First-principles data

Formula  Space group  Case  Method  Remark  Result  lab value
Ti2MoZn  Fm-3m  -  PET-OMat-S (machine-learned potential)  without LO-TO splitting  highest-frequency Γ mode without LO–TO splitting 235 1/cm  -
SnPS3  R-3  -1% uniaxial strain along [11-20]  r²SCAN+rVV10  -  mean atomic volume 24.1 Å3/atom  unstrained SnPS3 (P21/c): volume 22.66 Å³/atom (diffraction)